Calculated properties

Formula & Space group & System & Theory & Remark & Result & lab value \\
\hline
InGaO$_{3}$ & #194 & -1.6% biaxial strain in the (0001) plane & PET-MAD-S 1.6 (machine-learned potential) & - & mean atomic volume 11 A^3/atom & unstrained InGaO3 (P63/mmc): volume 11.42 Å³/atom (diffraction) \\
Pb$_{3}$Si$_{5}$ & #25 & +1% uniaxial strain along [100] & MACE-MPA-0 (machine-learned potential) & - & mean atomic volume 28 A^3/atom & - \\
Mn$_{2}$FeCo & #25 & - & MEAM (force field) & - & bulk elastic modulus 169 GPa & - \\
Ni$_{3}$TlTe$_{3}$ & #176 & - & WC & doubtful: it includes the strain energy of another functional's geometry & enthalpy of formation -0.2 eV/atom & - \\
wurtzite aluminium phosphide & - & - & PBEsol & - & calculated band gap E$_{g}$ 1.8 eV & AlP (F-43m): band gap 2.45 eV (300 K, indirect) \\
Ti3V3C2N4 & C2/m & -1.2% biaxial strain in the (001) plane & PBE & - & mean atomic volume 9 A^3/atom & - \\
ordered HgS$_{0.6}$Se$_{0.4}$ & #119 & on the lattice of Cd5S3Se2 & r²SCAN & - & mean distance to the closest neighbouring atom 2.583 Å; ⟨d$_{NN}$⟩ (Hg site, 4-fold coordination) 2.592 Å & - \\
InTe (indium monotelluride) & #194 & -3.6% biaxial strain in the (0001) plane & PBE+D3(BJ) & - & lowest ω$_{opt}$(Γ) (< 0 if imaginary) 17.80 1/cm & - \\
Ni$_{6}$MoSi$_{6}$ & #191 & - & PBE & - & lowest ω$_{opt}$(Γ) (< 0 if imaginary) -72.56 1/cm & - \\
Mg$_{2}$ZrHfO$_{6}$ & #123 & - & r²SCAN & doubtful: it includes the strain energy of another functional's geometry & enthalpy of formation -2.8 eV/atom & - \\
Ti$_{3}$NbN$_{4}$ & #166 & - & PET-OMat-S (machine-learned potential) & - & G$_{Hill}$ 137.6 GPa; VRH Young's modulus 353.5 GPa; c$_{11}$ 446.8 GPa; c$_{12}$ 169.6 GPa; c$_{13}$ 203.7 GPa; c$_{33}$ 412.3 GPa & - \\
ordered Mg$_{0.5}$Zn$_{0.5}$O & #31 & - & PBE & - & energy relative to the ordered Pm structure -1.746 meV per atom & - \\
WSe$_{2}$ (tungsten diselenide) & - & two-dimensional (2D) nanosheet & r²SCAN & - & electron affinity 3.7 eV & - \\
TaNbS$_{2}$Te$_{2}$ & #187 & - & LDA & doubtful: it includes the strain energy of another functional's geometry & enthalpy of formation -0.7 eV/atom & - \\
ordered Hf$_{0.5}$Ti$_{0.5}$Ge & #65 & +1.5% uniaxial strain along [010] & PBE & - & largest Hf–ligand distance in the first coordination shell 3.159 Å; avg. transverse strain ε$_{T}$ -0.320 % & - \\
MoN (molybdenum mononitride) & #194 & -1.6% biaxial strain in the (0001) plane & r²SCAN & - & mean density of states in a window of roughly ±0.2 eV centred on E$_{F}$ 0.356 states/eV per atom; strain-induced change in total energy 12.17 meV per atom; average in-plane normal stress (+ tensile, − compressive) -12.48 GPa & - \\
Be3ZnO4 & I-42m & - & PBE & - & unit-cell edge length a 4.057 Å; lattice parameter c 7.917 Å; density 3.987 g/cm3; mean distance to the closest neighbouring atom 1.708 Å & - \\
MoReC$_{2}$Se$_{2}$ & #10 & - & SevenNet-0 (machine-learned potential) & doubtful: it relaxed to a cell whose proportions differ from the given one's by over 8% & lowest ω$_{opt}$(Γ) (< 0 if imaginary) -197.1 1/cm & - \\
NaNbO3 & R3m & - & PBE & doubtful & mean distance to the closest neighbouring atom 2.025 Å & - \\
AuCu3-type LaBi$_{3}$ & - & - & AM05 & - & lowest ω$_{opt}$(Γ) (< 0 if imaginary) 74.17 1/cm & - \\
Na$_{2}$ZnBr$_{4}$ & #62 & +1.6% biaxial strain in the (001) plane, other dimensions held & PBEsol & - & mean distance to the closest neighbouring atom 2.564 Å; shortest Na–X distance (X in the first shell) 2.942 Å; largest Na–ligand distance in the first coordination shell 3.029 Å & - \\
NbSSe & #187 & - & PBE+D3(BJ) & - & mean atomic volume 19 A^3/atom & - \\
CsMnAsO$_{4}$ & #62 & - & PBE+U & - & magnetization M 0.0 Bohr magnetons per atom & - \\
BeF2 & Fm-3m & - & PBE & - & enthalpy of formation -2.3 eV/atom & BeF2 (quartz type, P3121): formation enthalpy -1026.8 kJ/mol (298 K) \\